DFT results

ordered Hg₀.₁₂₅Mg₀.₈₇₅Te in Pm, no. 6 | SevenNet-0 (machine-learned potential) | average volume per atom: 35 Å^3/atom
Zr4Al2CN in P-3m1 | PET-OMat-S (machine-learned potential) | isotropic shear modulus μ (Hill approximation): 82.96 GPa | VRH Young's modulus: 203.4 GPa | elastic stiffness c11: 232.9 GPa | elastic stiffness c12: 75.69 GPa | elastic stiffness c13: 67.16 GPa | elastic stiffness c33: 227.3 GPa
ordered Ta₀.₂₅Nb₀.₇₅P in C2, no. 5, under uniaxial strain of -2% in the [100] direction | LDA | average volume per atom: 15 Å^3/atom
Nb₃MoRu₄ in Pmmm, no. 47, at a pressure of 20 GPa | LDA | average DOS within approximately ±0.2 eV of the Fermi level: 1.241 states/eV per atom
ordered Mg₀.₅Cd₀.₅Te in I4̄2d, no. 122 | HSE | computed band-gap energy: 2.4 eV
cubic BN, under uniaxial strain of +3% in the [111] direction | r²SCAN | strain energy: 15.18 meV/atom | uniaxial stress (+ tensile, − compressive): 27.06 GPa
Ba₂LaTaO₆ in R3̄, no. 148, +3% biaxial strain parallel to (0001) | SevenNet-l3i5 (machine-learned potential) | average volume per atom: 17 Å^3/atom
Ba2ScTaO6 in Pmm2 | GW (G0W0 from PBE) | computed minimum vertical band gap: 3.019 eV [expt.: Ba2ScTaO6 (Fm-3m): band gap = 4.66 eV (powder, diffuse reflectance)]
PbMnTe₂ in C2/m, no. 12 | GGA-PBE | ⟨dNN⟩ (Pb site, 6-fold coordination): 3.267 Å
Pd2SeTe, sheet | GGA-PBE (remark: doubtful) | E_vac − EF: 4.8 eV
AuCuMg2Si2 in F222, on the lattice of AuCuZn2Si2 | vdW-DF | computed band-gap energy: 0.0 eV
Ga₃AsSb₂ in Imm2, no. 44 | r²SCAN | unit-cell edge length a: 4.232 Å | cell parameter along the b axis: 12.68 Å | unit-cell edge length c: 5.971 Å | density ρ: 5.467 g/cc | mean nearest-neighbor separation: 2.527 Å | minimum distance from Ga to its nearest neighbors: 2.460 Å